Calculated properties

Crystal, Space group, Case, Theory, Remark, Result, observed
tantalum(IV) selenide (TaSe2), -, two-dimensional crystal, PBEsol, without LO-TO splitting, highest phonon wavenumber at q = 0 (without LO–TO splitting) 268 1/cm, -
SnZnTi6, "P-6m2, No. 187", "biaxial ε_∥ = -0.5%, (11-20) plane", PET-OMAD-S (machine-learned potential), -, E_strain 0.654 meV/atom; half-trace of the in-plane stress tensor (compression negative) -1.050 GPa, -
Sn2CO6, "C222, No. 21", -, PBE, -, V/N 16.9 Å³/atom, -
SbNbS4, P-6m2, -, PBE+D3(BJ), -, a-axis lattice constant 3.409 Å; unit cell dimension c 12.02 Å; density ρ 4.708 g cm⁻³; mean nearest-neighbor separation 2.560 Å, -
fcc elemental silver, -, -, SCAN, -, V/N 16.9 Å³/atom, "volume = 17.05 Å³/atom (293 K, diffraction)"
W2MoO9, "Cmmm, No. 65", under uniaxial strain of +3% in the [001] direction, r²SCAN, -, a-axis lattice constant 7.368 Å; b 12.75 Å; unit cell dimension c 3.909 Å; density ρ 5.497 g cm⁻³; mean nearest-neighbor separation 1.910 Å; d_min(Mo–first shell) 1.894 Å, -
sylvanite AgAuTe4, -, "biaxial ε_∥ = -1.5%, (100) plane", PET-MAD-S 1.6 (machine-learned potential), -, V/N 28.7 Å³/atom, unstrained AgAuTe4 (P2/c): volume = 27.76 Å³/atom (diffraction)
Zn2NCl, P3m1, +1% biaxial strain in the (0001) plane, PBEsol0, -, calculated min. direct gap 1.675 eV, unstrained Zn2NCl (Pna21): band gap = 3.21 eV
AlInSc4N6, "C2/m, No. 12", +2% axial strain along [001] at fixed cross-section, PBE, doubtful, "mean electronic dielectric constant ε_∞ 9.265; n_avg (long-wavelength limit, mean over directions) 3.044", -
FeMnCaP2, "I-4m2, No. 119", -, SevenNet-0 (machine-learned potential), -, V/N 14.7 Å³/atom, -
Cu3NiRu, "I4mm, No. 107", -, LDA, -, average DOS within approximately ±0.2 eV of the Fermi level 1.003 states/eV per atom, -
PdPtSi, P-62m, -, PBE, -, ΔE_f -0.71 eV per atom, -